crystal	space group	system	measured	method	remark	result
orthorhombic Pb₃GeSn₂(010)	Imm2	thickness t = 13.9 Å	-	PBEsol+D3(BJ)	-	E_vac − EF 4.15 eV
trigonal Ga₂AlAsSb₂	P3m1	-	-	vdW-DF-cx	doubtful: it includes the strain energy of another functional's geometry	E_form -0.14 eV/atom
TaC	P63mc	-	-	PBEsol	-	theoretical band gap 0.00 eV
orthorhombic Fe₂PtPd(110)	Pmmm	thickness t = 6.5 Å	-	EAM (force field)	-	surface energy σ 2.00 J/m^2
tetragonal In₃GaN₄	P-42m	ε_biaxial = +0.75%, strain plane (001)	-	PBEsol	-	unit cell dimension a 4.900 Å; unit-cell edge length c 4.797 Å
VNbMo2O10	P4mm	neutral O vacancy (next to 1 V), 28-atom cell	-	PW91	-	net μ_spin per cell 3.047 μ_B; largest atomic spin magnetic moment 1.573 μ_B
demicheleite-(I) (bismuth sulfide iodide)	-	(010) slab, thickness t = 6.2 Å	-	PBE	doubtful: it includes the strain energy of another functional's geometry	surface energy σ 0.44 J/m^2
maslovite (PtBiTe)	-	substitutional selenium impurity at the tellurium site, substituted fraction x = 1/8	-	r²SCAN	-	D(E) averaged from about 0.4 eV below to about 0.4 eV above EF 0.427 states/eV per atom
rhombohedral TiNbCN(11-20)	R3m	thickness t = 4.6 Å	-	SevenNet-0 (machine-learned potential)	-	surface energy σ 2.61 J/m^2
InAl2Sb3	P3m1	-	-	PBE0@PBE	-	theoretical band gap 1.73 eV
trigonal CoNiTe₂	P-3m1	substitutional antimony impurity at the tellurium site, 5.56% Sb-doped	-	LDA	-	D(E) averaged from about 0.4 eV below to about 0.4 eV above EF 0.829 states/eV per atom
Nb₂TeSSe₂	-	two-dimensional crystal	-	PBE	doubtful: it includes the strain energy of another functional's geometry	mixing enthalpy ΔH_mix with respect to NbSSe and NbTeSe in the same 2D structure -10.73 meV atom⁻¹
rhombohedral NaLiClBr	R3m	-	-	HSE06@PBE	-	theoretical max. energy gap near EF 5.597 eV; theoretical energy separation between the highest filled and lowest empty states 5.597 eV
trigonal CaMg₂Bi₂(11-20)	P-3m1	thickness t = 9.6 Å	-	LDA	-	valence band maximum below the vacuum level 4.37 eV
I-copper tungsten sulfide	-	two-dimensional crystal, 2 ML	-	PBE+D3(BJ)	-	electron effective mass m* 0.77 m_e
trigonal ScIn₂Al₃N₆	P3m1	substitutional zinc impurity at the indium site (site 1 of 2), substituted fraction x = 1/6	-	PBE	doubtful	net μ_spin per cell 0.114 μ_B; largest atomic spin magnetic moment 0.034 μ_B
alpha-molybdenum ditelluride	-	two-dimensional crystal, 4 ML	MoTe2 (P63/mmc): electron affinity 4.14 eV (film, 5.6 nm, UPS valence edge combined with the Tauc gap)	r²SCAN+rVV10	-	EA 4.01 eV
CaAl₂Si₂	-	film, in (11-20) orientation,, approx. thickness 8 Å, Li instead of the outermost Ca	-	PBEsol	-	D(E) averaged from about 0.2 eV below to about 0.2 eV above EF 0.421 states/eV per atom
monoclinic Sn₂ZnO₃	P2₁/m	two-dimensional crystal, layer count 1	-	PBE+D3(BJ)	-	valence band maximum below the vacuum level 5.21 eV
SnGeS2Se2	C2/m	sheet, 2 layers	-	HSE06@PBE	-	theoretical band gap 0.83 eV
trigonal ZrSnSSe₃	P3m1	substitutional bromine impurity at the sulfur site, substituted fraction x = 1/4	-	rev-vdW-DF2	doubtful: it includes the strain energy of another functional's geometry	energy of substitution 0.05 eV
monoclinic SnSi₃CGe₃	Cm	-	-	PBEsol	-	minimum optical phonon frequency ω_min at the Γ point (imaginary modes negative) 71.20 1/cm
white tin (tin)	-	(001) slab, thickness t = 4.0 Å	Sn (I41/amd): mean surface energy 0.68 J/m² (solid at melting point)	SevenNet-l3i5 (machine-learned potential)	-	surface energy σ 0.35 J/m^2
In3Al2P5	I-4m2	-	-	PET-OMAD-S (machine-learned potential)	-	minimum optical phonon frequency ω_min at the Γ point (imaginary modes negative) 54.85 1/cm